DFT results

compound, space group, system, functional, remark, work function φ [eV], measured
2H-Ag, -, "(0001) slab, 4.7 Å film", RPBE, -, 4.4, "Ag (fcc polycrystalline, Fm-3m): work function = 4.4 eV (UPS)"
CrNb4N5, "I4/mmm, no. 139", "(001) slab, 11.0 Å film", HSE03, not the ground state; doubtful: this k-mesh is coarse for a metal, 2.9, -